Computed values

* HfSSe, sheet, +1.6% biaxial strain in its plane: HSE06@PBE conduction band minimum below the vacuum level 4.67 eV
* HgSO4 (space group Pmn21): PBE calculated direct gap Eg,dir 1.696 eV
* h-ScN (space group P63/mmc): PBE calculated density 3.624 g/cc, mean distance to the closest neighbouring atom 2.150 Å, lattice parameter a 3.724 Å, length of lattice vector c 4.499 Å, average of the 4 shortest interatomic distances from the Sc site 2.175 Å [experiment: ScN (phase not stated): density = 4.21 g/cm³ (theoretical density, cubic)]
* strontium hydride (SrH2) (space group Fm-3m): SevenNet-l3i5 (machine-learned potential) V/N 16.3 Å³/atom [experiment: SrH2 (Pnma): volume = 14.93 Å³/atom (293 K, diffraction)]
* Ge6 Se1 Te5 (space group Cm), +2% biaxial strain in the (001) plane: r²SCAN maximum first-shell bond length around germanium 3.413 Å, lattice strain Δd/d0 of the (001) planes -1.589 %
* cadmium oxide (CdO) (space group F-43m), +2% biaxial strain in the (110) plane, other dimensions held: PBEsol (remark: without LO-TO splitting) highest phonon wavenumber at q = 0 (without LO–TO splitting) 313 cm^-1 [experiment: unstrained CdO (rocksalt, Fm-3m): highest zone-centre phonon = 262 cm⁻¹ (infrared measurements)]
* Rb4SnO4 (space group P-1), +2% uniaxial strain along [100]: PBE maximum first-shell bond length around rubidium 3.404 Å, average lateral strain -0.597 %
* vanadium oxide (V2O5) (space group C2/m): r²SCAN (remark: doubtful: it includes the strain energy of another functional's geometry) ΔHf -2.44 eV per atom [experiment: V2O5 (Pmmn): formation enthalpy = -1550 kJ/mol (298 K, Kubaschewski thermochemical tables)]
* ordered Si0.5Ge0.5 (space group R-3m), -1% biaxial strain in the (0001) plane: Tersoff (force field) (remark: without LO-TO splitting) highest phonon wavenumber at q = 0 (without LO–TO splitting) 519 cm^-1 [experiment: Si0.5Ge0.5 (diamond-type random alloy, Fd-3m): highest zone-centre phonon = 490 cm⁻¹ (film, 300 K, Raman scattering)]
* Ge2 Hg3 K2 Te8 (space group C2): r²SCAN+D3(BJ) (remark: doubtful: it includes the strain energy of another functional's geometry) ΔHf -0.37 eV per atom
* cadmium telluride (CdTe): GW (G0W0 from PBE) calculated band gap 1.46 eV [experiment: band gap = 1.45 eV (bulk)]
* ordered Ge0.25Si0.75O2 (space group Cmmm), -1.6% biaxial strain in the (001) plane: PBE calculated band gap 4.11 eV